Sr₂GaAlSe₅ (space group Cmc2₁), V_Ga defect by HSE (remark: further charges may be stable) -> (3+/+) transition level above the valence band 0.51 eV, (3+/+) transition level below the conduction band 1.75 eV, (+/-) transition level above the valence band 0.74 eV, (+/-) transition level below the conduction band 1.53 eV, (-/3-) transition level above the valence band 1.50 eV, (-/3-) transition level below the conduction band 0.77 eV
Fe3Se4 (space group C2/m) by r²SCAN -> magnetic moment 0.00 μB per atom; vs experiment: saturation moment per atom = 0.1671 μB (powder, experimental value quoted from Tewari 2020)